First-principles data

[GGA-PBEsol] InAl3AsBi3 (space group Amm2): V/N = 30.9 Å^3/atom
[SOGGA] Rb2TlI3 (rubidium thallium iodide) (space group Immm): V/N = 45.4 Å^3/atom
[AM05] K4SiGeSb4 (space group I222): V/N = 36.8 Å^3/atom
[BEEF-vdW] hexagonal nickel nitride, under biaxial strain of -1.2% in the (10-10) plane: V/N = 10.0 Å^3/atom
[PET-OMat-S (machine-learned potential)] ordered Sr0.5Ba0.5S0.5Se0.5 (space group R3m): V/N = 32.4 Å^3/atom
[BEEF-vdW] HfSeTe (space group P3m1), under 6 GPa: V/N = 24.9 Å^3/atom
[GGA-PBEsol] CaBe2PAs (space group I4mm): V/N = 16.1 Å^3/atom
[WC] hexagonal molybdenum phosphide: V/N = 14.3 Å^3/atom; vs experimental value: volume = 14.35 Å³/atom (diffraction)
[HSE06 hybrid DFT] cubic magnesium silicide: V/N = 21.1 Å^3/atom; vs experimental value: volume = 21.34 Å³/atom (diffraction)
[MACE-MPA-0 (machine-learned potential)] intermetallic Cu5Sn2 (space group P4/mmm): V/N = 16.0 Å^3/atom
[GGA-PBEsol] TaZrB4 (tantalum zirconium boride) (space group P6/mmm): V/N = 9.5 Å^3/atom
[r2SCAN meta-GGA] Pb5Ge2S5Se2 (space group R3m): V/N = 25.7 Å^3/atom
[SevenNet-l3i5 (machine-learned potential)] Nb4SiC2Sb (space group P-6m2): V/N = 15.2 Å^3/atom
[PET-MAD-S 1.6+D3(BJ) (machine-learned potential)] PSF3 (space group Pmn21), at 1 GPa: V/N = 16.4 Å^3/atom
[GGA-PBEsol] Mg5ZnO6 (magnesium zinc oxide) (space group P-3m1): V/N = 9.4 Å^3/atom
[MACE-MPA-0 (machine-learned potential)] Hf3TaN4 (space group Pmm2), +0.75% uniaxial strain along [100]: V/N = 11.4 Å^3/atom
[MACE-MPA-0 (machine-learned potential)] ordered Eu5Mg0.5Cd0.5 (space group I4/mmm): V/N = 39.4 Å^3/atom
[GGA-PBEsol] TaHf2AlB8 (space group P6/mmm): V/N = 9.3 Å^3/atom
[MS0] delta-TaNO: V/N = 13.1 Å^3/atom; vs experimental value: TaNO (P21/c): volume = 10.66 Å³/atom (diffraction)
[HSE06 hybrid DFT] tetragonal diplatinum silicide, under biaxial strain of -1.2% in the (100) plane: V/N = 15.2 Å^3/atom; vs experimental value: unstrained Pt2Si (I4/mmm): volume = 15.49 Å³/atom (diffraction)
[TM] ordered Ga0.25Al0.75P0.5As0.5 (space group Amm2), under 6 GPa (remark: doubtful: the cell isn't fully relaxed): V/N = 20.1 Å^3/atom
[r²SCAN+rVV10] PoCl (space group C2/m), under biaxial strain of +1.5% in the (001) plane: V/N = 31.2 Å^3/atom
[GGA-PBEsol] MgCdZn2O4 (space group I-42m): V/N = 12.7 Å^3/atom
[HSE12] intermetallic PdIn2 (space group I4/mcm): V/N = 20.6 Å^3/atom
[r²SCAN+D4] CaMgS2 (space group P4/mmm), +2.4% biaxial strain in the (001) plane: V/N = 21.2 Å^3/atom
[r2SCAN meta-GGA] OsPt2 (space group P-3m1): V/N = 14.8 Å^3/atom
[r2SCAN meta-GGA] Heusler Co2MnGa (space group Fm-3m), -2% biaxial strain in the (111) plane: V/N = 11.1 Å^3/atom
[r2SCAN meta-GGA] HfTaSi (hafnium tantalum silicide) (space group Ima2): V/N = 17.1 Å^3/atom
[PET-MAD-S 1.6 (machine-learned potential)] quicklime (CaO) (space group P63/mmc), under biaxial strain of +1.5% in the (0001) plane: V/N = 14.1 Å^3/atom; vs experimental value: unstrained CaO (Fm-3m): volume = 13.95 Å³/atom (298 K, diffraction)
[DFT-LDA] C54 titanium disilicide, under biaxial strain of -1% in the (010) plane: V/N = 13.3 Å^3/atom; vs experimental value: unstrained TiSi2 (Fddd): volume = 14.14 Å³/atom (diffraction)
[MS0] RbClF (space group I4/mmm): V/N = 25.2 Å^3/atom
[r2SCAN meta-GGA] Y2HfN (yttrium hafnium nitride) (space group Immm): V/N = 22.1 Å^3/atom